Within HSE12, monoclinic Cd2O3Zn (space group Cc, No. 9) is found to have a calculated band gap of 1.69 eV.
trigonal Cd2Ga2S5 (space group P-3m1, No. 164) (with the lattice vectors of Mg2Ga2S5) was studied in rVV10 (remark: without LO-TO splitting), where its top optical phonon equals 444 cm⁻¹.
Within HSE06 hybrid DFT, Sr2CN2F2 (space group P-3m1) (+1% uniaxial strain along [1-100]) is found to have a calculated band gap of 4.94 eV.
tetragonal AlBaMg (space group I4/mmm, No. 139) (+2% [110] uniaxial strain) was studied in DFT-LDA, where its density of states within about 0.2 eV of the Fermi level equals 0.750 states/eV per atom.
Within HISS, ThSi2-type Si2Y ((001) plane strained biaxially by +1.5%) is found to have a volume of 19.0 Å³ per atom. In experiments on unstrained Si2Y (P6/mmm), the volume is 17.71 Å³/atom (diffraction).
tetragonal Mo2Nb2RhTa (space group I4mm, No. 107) (8 GPa) was studied in r²SCAN+SOC, where its volume equals 15.9 Å³ per atom.
Within r2SCAN meta-GGA, Mg3Sn3S2Se4 (space group P-3m1) is found to have a lowest optical phonon at the zone centre (negative if imaginary) of 41.89 cm⁻¹.
tetragonal Mg3S4Sr (space group P4/mmm, No. 123) was studied in PET-OMAD-S (machine-learned potential), where its volume equals 20.1 Å³ per atom.
monoclinic Cu2Ga2Se3Te (space group C2, No. 5) was studied in r2SCAN meta-GGA (remark: doubtful: the differences between the cells may be largely numerical noise or rounding), where its mean linear thermal expansion coefficient at 300 K equals 9.367 10⁻⁶/K.
Within HSE06 hybrid DFT, orthorhombic CMo2 (space group Pnnm, No. 58) is found to have a calculated band gap of 0.00 eV. As measured, CMo2 (phase not stated) has a band gap of 0 eV (a metal, no gap).
tetragonal Br5GaNa4 (space group I4/m, No. 87) was studied in PET-OMat-S (machine-learned potential), where its lowest optical phonon at the zone centre (negative if imaginary) equals 41.13 cm⁻¹.
orthorhombic Al2Co3Ge2 (space group Immm, No. 71) ((100) plane strained biaxially by -0.5%) was studied in CHGNet 0.3.0 (machine-learned potential), where its lowest optical phonon at the zone centre (negative if imaginary) equals 63.76 cm⁻¹.
Within rSCAN, ZnSnPAs (space group R3m) (remark: doubtful: the gap is so narrow that the bands may be inverted) is found to have a hole mass (harmonic mean over directions) of 0.112 m_e.
A15 PtTa3 was studied in DFT (PBEsol) (remark: doubtful), where its resistivity at 300 K equals 270.8 μΩ cm.
Within PET-OMat-S (machine-learned potential), Ti2PdSi2 (space group P4/mbm) is found to have a shear modulus (Hill average) of 93.94 GPa, a Young's modulus (Hill average) of 233.6 GPa, an elastic constant C11 of 278.2 GPa, an elastic constant C12 of 97.20 GPa, an elastic constant C13 of 103.4 GPa and an elastic constant C33 of 210.1 GPa.
Hf2TaZr3N6 (space group R32) was studied in HSE06 hybrid DFT (remark: doubtful: it includes the strain energy of another functional's geometry), where its energy of formation equals -1.68 eV per atom.
monoclinic BrH4INa6 (space group C2/m, No. 12) was studied in PET-OMat-S (machine-learned potential), where its volume equals 20.4 Å³ per atom.
Within DFT (PBEsol), hexagonal SrZn2 (space group P6/mmm, No. 191) is found to have a resistivity times mean free path, ρλ (in the basal plane) of 9.681 10⁻¹⁶ Ω m² and a resistivity times mean free path, ρλ (along c) of 11.75 10⁻¹⁶ Ω m².
monoclinic Al2Ga3N4P (space group Cm, No. 8) ((010) plane strained biaxially by +2%) was studied in HSE06 hybrid DFT, where its calculated band gap equals 0.80 eV.
Within DFT (PBEsol), orthorhombic Bi2GeO5 (space group Cmc21, No. 36) ((001) plane strained biaxially by +1%) (remark: without LO-TO splitting) is found to have a top optical phonon of 797 cm⁻¹.
Within DFT (PBEsol), Ag2Pt5 (space group I4/mmm) is found to have a lowest optical phonon at the zone centre (negative if imaginary) of 43.34 cm⁻¹.
hexagonal Cu4PdSr (space group P-6m2, No. 187) was studied in DFT (PBEsol), where its energy of formation equals -0.18 eV per atom.
Ca2MnI6 (space group P-31m) was studied in HSE06 hybrid DFT, where its net moment equals 0.56 μB per atom.
Within r2SCAN meta-GGA, thortveitite-type In2O7Si2 is found to have a volume of 12.0 Å³ per atom. In the lab, it shows a volume of 11.89 Å³/atom (300 K, diffraction).
Within PBEsol+DMFT, CrB-type VB (space group Cmcm) (-1.2% biaxial strain in the (100) plane) is found to have a largest lasting moment of a d shell in the paramagnet of 0.000 μB, a largest instantaneous moment of a d shell of 1.761 μB and a mass enhancement of the quasiparticles of 1.176.
hexagonal C6NbVW4 (space group P-6m2, No. 187) was studied in DFT (PBEsol), where its density of states within about 0.4 eV of the Fermi level equals 0.424 states/eV per atom, its shear modulus (Hill average) equals 226.1 GPa, its Young's modulus (Hill average) equals 562.0 GPa, its elastic constant C11 equals 629.8 GPa, its elastic constant C12 equals 237.8 GPa and its elastic constant C13 equals 167.4 GPa.
HfZrRe4 (space group F-43m) was studied in DFT (PBEsol) (remark: doubtful), where its electron-phonon coupling constant λ equals 1.435 and its electrons' mean free path at 300 K equals 1.470 nm.
Within r²SCAN-L, orthorhombic FrH2Pd (space group Cmcm, No. 63) is found to have a volume of 23.1 Å³ per atom.
Within AM05, cubic Au4BiPb4Sb3 (space group P-43m, No. 215) is found to have a calculated band gap of 0.00 eV.
Within r2SCAN meta-GGA, tetragonal AgAlMn2O4 (space group I-42m, No. 121) (remark: not the ground state; doubtful: the gap is so narrow that the bands may be crossed or inverted) is found to have a calculated band gap of 0.04 eV.
SnGe (space group P-3m1) (+0.8% biaxial strain in the (0001) plane) was studied in SevenNet-0 (machine-learned potential), where its energy relative to the unstrained cell equals 0.525 meV/atom and its mean in-plane stress, positive in tension equals 0.369 GPa.
tetragonal Be4SSe4Zn (space group I-4m2, No. 119) was studied in DFT (PBEsol), where its elastic Debye temperature equals 427.4 K.